When rhombohedral TiCrNi2Sb2 (#160) is calculated with DFT (PBEsol), the atomic volume is 16.8 Å³/atom. When hexagonal ordered W0.5Mo0.5Ni3 (#187) is calculated with DFT (PBE), the atomic volume is 12.0 Å³/atom. When zinc-blende AlP (F-43m) is calculated with PBEsol+D3(BJ), the atomic volume is 20.1 Å³/atom. We ran MACE-MPA-0 (machine-learned potential) on hexagonal SrMnO3 (#194) and found that its atomic volume is 12.9 Å³/atom. We ran r2SCAN+D3(BJ) on orthorhombic SiS2 (#72) and found that its atomic volume is 24.3 Å³/atom. Experimentally, SiS2 (Ibam) has a volume of 24.65 Å³/atom (diffraction). We ran DFT (PBEsol) on vacancy-ordered double perovskite Rb2SnCl6 and found that its atomic volume is 28.6 Å³/atom. In experiments on it, the volume is 28.94 Å³/atom (diffraction). When monoclinic ordered Hf0.5Ti0.5C (#12) is calculated with DFT (PBE), the atomic volume is 11.4 Å³/atom. We ran DFT-LDA on cubic ordered Mo3Si0.5Ge0.5 (#200) (1 + 1 superlattice) and found that its atomic volume is 14.4 Å³/atom. When CuAu-ordered Ga2PAs (P-4m2) is calculated with DFT-LDA, the atomic volume is 21.2 Å³/atom. When tetragonal Ti2CoCu (#129) is calculated with PET-OMat-S (machine-learned potential), the atomic volume is 13.9 Å³/atom. When ZrAlFe4 (F-43m) (1 + 1 superlattice) is calculated with EAM (force field), the atomic volume is 13.5 Å³/atom. When rhombohedral CoNiSi2Ge2 (#166) (4 + 4 superlattice) is calculated with r2SCAN meta-GGA, the atomic volume is 13.7 Å³/atom. When tetragonal TiGeO4 (#119) (1 + 1 superlattice) is calculated with PET-MAD-S 1.6 (machine-learned potential), the atomic volume is 11.0 Å³/atom. We ran DFT-LDA on rhombohedral Bi2ScFeO6 (#146) (2 + 2 superlattice) and found that its atomic volume is 12.7 Å³/atom. When triclinic ordered YTa0.5Nb0.5O4 (#2) (2 + 2 superlattice) is calculated with MACE-MPA-0 (machine-learned potential), the atomic volume is 12.7 Å³/atom. When orthorhombic PdRh (#59) (2 + 2 superlattice) is calculated with PET-OMAD-S (machine-learned potential), the atomic volume is 14.0 Å³/atom. When trigonal ordered Sn0.125Ge0.125Si0.75 (#156) (1 + 1 superlattice) is calculated with WC, the atomic volume is 22.3 Å³/atom. When hexagonal Nb2CN (#187) (4 + 4 superlattice) is calculated with MACE-MPA-0 (machine-learned potential), the atomic volume is 11.3 Å³/atom. We ran optB88-vdW on rhombohedral La2CF (#166) and found that its atomic volume is 19.9 Å³/atom. When rhombohedral ordered Cd0.5Hg0.5S0.5Se0.5 (#160) is calculated with Stillinger-Weber (force field), the atomic volume is 26.4 Å³/atom. We ran DFT (PBEsol) on tetragonal ordered Ba0.5Sr0.5TiO3 (#123) (1 + 1 superlattice) and found that its atomic volume is 12.2 Å³/atom. We ran DFT (PBEsol) on rhombohedral ordered Cd0.5Zn0.5Te0.25Se0.5S0.25 (#160) (1 + 1 superlattice) and found that its atomic volume is 25.8 Å³/atom. When trigonal Ga3AsSb2 (#156) is calculated with PBE+D3, the atomic volume is 27.7 Å³/atom. When tetragonal La2SbO2 (#139) is calculated with MACE-MPA-0 (machine-learned potential), the atomic volume is 22.9 Å³/atom.